DFT results

compound  space group  case  method  remark  result  lab value
PbO  Pmn2$_1$, No. 31  -  rev-vdW-DF2  -  theoretical E$_{gap}$ 1.71 eV  PbO (α-PbO litharge, tetragonal, P4/nmm): band gap 1.92 eV
ScInGa$_3$AlN$_6$  Cm, No. 8  -  AM05  -  In$_2$Ga$_3$AlN$_6$–Sc$_2$Ga$_3$AlN$_6$ mixing energy (Cm endmembers as reference) -8.969 meV atom⁻¹  -
LiCrRu2  Fm-3m  (110) surface, 10.3 Å film  DFT-PBE  doubtful  surface energy 2.13 J m-2  -
1T-HfSe2  P-3m1  sheet, 2 layers  PBE+D3(BJ)  -  ⟨d$_{NN}$⟩ 2.673 Å; geometric thickness (center to center of the outermost atoms) 9.272 Å; average interlayer spacing 6.103 Å  -
2H-WS$_2$  P6$_3$/mmc, No. 194  ultrathin sheet, 3L  PW91  -  ionization energy 5.28 eV  WS2 (R3m): ionisation energy 5.74 eV (film, 1 layer)
HfTiS$_4$  C2/c, No. 15  ultrathin sheet, layer number N = 1  PBE+D3(BJ)  -  cleavage energy 0.46 J m-2  -
YSc2InN4  I-4m2  Pb substituting for Sc (site 2 of 2), 1 in 8  MACE-MPA-0 (machine-learned potential)  -  substitution energy 6.40 eV  -
Cd$_4$ZnHgSSe$_5$  P1, No. 1  -  DFT-r2SCAN  -  electron effective mass m* 0.09 m0  -
cubic SrF2  Fm-3m  Ag substituting for Sr, 1 in 8  vdW-DF-C09  doubtful: it includes the strain energy of another functional's geometry  substitution energy 9.78 eV  -
Pt$_2$SSe$_2$Te  P3m1, No. 156  neutral sulfur-on-selenium antisite defect (site 1 of 2), 24-atom supercell  DFT-r2SCAN  -  near-Fermi-level density of states (DOS, window half-width ≈ 0.4 eV) 0.256 states/eV per atom  -
NbTi$_3$C$_4$  Pmmm, No. 47  boron atom occupying a carbon lattice site (site 2 of 3), 25% B substitution  DFT-PBEsol  -  near-Fermi-level density of states (DOS, window half-width ≈ 0.4 eV) 0.193 states/eV per atom  -
SnGeSi  P3m1  In substituting for Ge (next to 1 Ge and 3 Sn), 1 in 8  DFT-r2SCAN  -  unit-cell parameter a 4.172 Å; lattice constant c 10.41 Å; average bond length at the dopant site (4 nearest neighbors) 2.690 Å; change in cell volume per atom 1.562 %  -
RuCuAl$_4$(11-20) surface  R-3m, No. 166  film 6.1 angstroms in thickness  PET-OMat-S (machine-learned potential)  -  surface energy 1.30 J m-2  -
1T-SnSe2  P-3m1  sheet, 4 layers  DFT-r2SCAN  -  ionization energy 6.17 eV  -
Al$_2$AsP  P3m1, No. 156  neutral aluminum vacancy (next to 1 As and 3 P), 32 atoms per supercell, pure elements as reference  DFT (LDA)  -  E$_f$ 4.80 eV  -
MnFeNi$_2$(100) surface  I-4m2, No. 119  film 5.3 angstroms in thickness  DFT-PBE  -  ⟨d$_{NN}$⟩ 2.463 Å; slab thickness between the outermost nuclei 3.704 Å; minimum interatomic distance 2.421 Å  -